Task: estimate the r²SCAN+D3(BJ) result for GaBNP [R3m].
Answer: theoretical band gap 1.06 eV

Q: What does PBE+D3(BJ) give for Bi3SbTe6 [R3m] (-0.8% biaxial strain in the (0001) plane) (remark: doubtful: the gap is so narrow that the bands may be inverted)?
A: The hole mass (harmonic mean over directions) is 0.053 m_e.

Task: estimate the DFT (PBEsol) result for HfTiNb2N4 [P2/m] (+1.5% biaxial strain in the (001) plane).
Answer: lattice constant a 5.407 Å, lattice constant b 3.132 Å, lattice constant c 5.322 Å, density 9.173 g/cm³, mean distance to the nearest neighbour 2.174 Å and shortest distance from Hf to its first shell of neighbours 2.192 Å

Q: What does HSE06@PBE give for InGa3S4 [P3m1] (-3% uniaxial strain along [1-100])?
A: The theoretical band gap is 2.05 eV.

Task: estimate the GW (G₀W₀@LDA) result for HfTiO4 [P-4m2].
Answer: theoretical smallest direct gap 4.038 eV

Task: estimate the DFT (r2SCAN) result for a sheet of Ga4Se3S (remark: doubtful).
Answer: electron affinity 3.69 eV

Q: What does PBE0@PBE give for tetragonal WO3 [P4/ncc] (+1.2% biaxial strain in the (001) plane)?
A: The theoretical band gap is 3.15 eV.
In the lab, unstrained WO3 (P21/c) shows a band gap of 2.7 eV.

Task: estimate the DFT (PBE) result for Cu3TaTe4 [P-43m].
Answer: volume 27.1 Å³/atom

Q: What does DFT (PBE) give for TiFePt3Ni3 [P-4m2] (on the lattice of CoFePt3Ni3)?
A: The net moment is 0.66 μB/atom.

Task: estimate the PBE+D3(BJ) result for WVS4 [P-6m2] (+3% biaxial strain in the (10-10) plane, other dimensions held).
Answer: density of states within about 0.2 eV of the Fermi level 0.270 states/eV per atom, spin polarisation near the Fermi level -44.60 %, largest spin moment on one atom 0.677 μB, energy relative to the unstrained cell 12.98 meV/atom and mean in-plane stress, positive in tension 3.759 GPa

Q: What does rev-vdW-DF2 give for HfWTe4 [P2/m]?
A: The theoretical band gap is 0.00 eV.

Task: estimate the DFT (PBE) result for NbP [P-6m2].
Answer: bulk modulus 185 GPa
In experiments on NbP (I41md), the bulk modulus is 207 GPa (synchrotron XRD in a diamond anvil cell).

Q: What does PBE+D3(BJ) give for Al2PBr [R3m]?
A: The lowest optical phonon at the zone centre (negative if imaginary) is 49.31 cm⁻¹.

Task: estimate the DFT (PBEsol) result for Ca2CuFeO4 [P4/mmm] (+1.2% biaxial strain in the (001) plane).
Answer: strain normal to the (001) plane -0.540 %

Task: estimate the DFT (PBE) result for Mn2AsCl [P4mm] (+2.4% biaxial strain in the (001) plane, other dimensions held).
Answer: net moment 0.00 μB/atom

Q: What does hybrid DFT (HSE06) give for YTaO4 [Cmmm]?
A: The theoretical band gap is 3.88 eV.
When YTaO4 (phase not stated) is measured, the optical gap is 5.0 eV (luminescence excitation spectrum).

Task: estimate the DFT-LDA result for La2ScAlO6 [C2/m].
Answer: volume 11.6 Å³/atom

Task: estimate the MACE-MPA-0 (machine-learned potential) result for Y3Sc2AlN6 [P3m1] (-2% biaxial strain in the (0001) plane).
Answer: volume 12.3 Å³/atom

Task: estimate the DFT (PBE) result for rutile (TiO2) (-1.5% biaxial strain in the (001) plane).
Answer: lowest optical phonon at the zone centre (negative if imaginary) -71.31 cm⁻¹

Task: estimate the Stillinger-Weber (force field) result for HgZnSSe [R3m].
Answer: elastic constant C44 25.63 GPa, Poisson's ratio (Hill average) 0.323, longitudinal speed of sound in a polycrystal 4.076 km/s, transverse speed of sound in a polycrystal 2.083 km/s and elastic Debye temperature 240.8 K

Task: estimate the SevenNet-0 (machine-learned potential) result for TaNb2C3 [Immm] (+1% biaxial strain in the (001) plane).
Answer: energy relative to the unstrained cell 3.288 meV/atom and mean in-plane stress, positive in tension 4.593 GPa

Q: What does PET-OMat-S (machine-learned potential) give for HgZnSe2 [R3m]?
A: The lowest optical phonon at the zone centre (negative if imaginary) is 33.61 cm⁻¹.

Task: estimate the HSE06@PBE result for Ga2TeSe [R3m].
Answer: theoretical smallest direct gap 0.743 eV
In experiments on GaTe0.5Se0.5 (alloy, monoclinic, C2/m), the band gap is 1.8 eV (nanostructure, photoluminescence).

Task: estimate the HSE06@PBE result for Cd2ZnSe3 [I-4m2] (+3% biaxial strain in the (001) plane, other dimensions held).
Answer: theoretical smallest direct gap 1.373 eV
In experiments on unstrained Cd2ZnSe3 (alloy, P63mc), the band gap is 1.99 eV (295 K, photoluminescence).

Task: estimate the DFT-LDA result for SiSn [P6_3/mmc].
Answer: volume 21.6 Å³/atom

Task: estimate the GW (G₀W₀@PBE) result for InNbO4 [P-4m2] (at 4 GPa).
Answer: theoretical smallest direct gap 3.442 eV

Q: What does DFT (PBE) give for Hf3SnO8 [P-4m2]?
A: The theoretical smallest direct gap is 2.665 eV.

Q: What does DFT (PBE) give for GaAlN2 [P3m1]?
A: The lowest optical phonon at the zone centre (negative if imaginary) is 182.7 cm⁻¹, the mean electronic relative permittivity is 5.158, the long-wavelength refractive index (mean over directions) is 2.271 and the birefringence (extraordinary less ordinary index) is 0.037.
In experiments on Al0.5Ga0.5N (alloy, P63mc), the electronic permittivity is 4.4 (film, in the basal plane, infrared ellipsometry).

Q: What does PET-OMat-S (machine-learned potential) give for CdCoF4 [Cmmm]?
A: The bulk modulus is 87 GPa.

Q: What does PET-MAD-S 1.6 (machine-learned potential) give for β-Si3N4 [P6_3/m]?
A: The volume is 10.4 Å³/atom.
As measured, it has a volume of 10.39 Å³/atom (200 K, diffraction).

Task: estimate the DFT-LDA result for a sheet of BiInSb2Te6 (remark: doubtful).
Answer: ionization energy 5.16 eV

Q: What does HSE06@PBE give for MgNb2O6 [P42/mnm]?
A: The theoretical band gap is 4.16 eV.
In experiments on MgNb2O6 (Pbcn), the optical gap is 4.2 eV (single crystal, 15 K, optical absorption edge).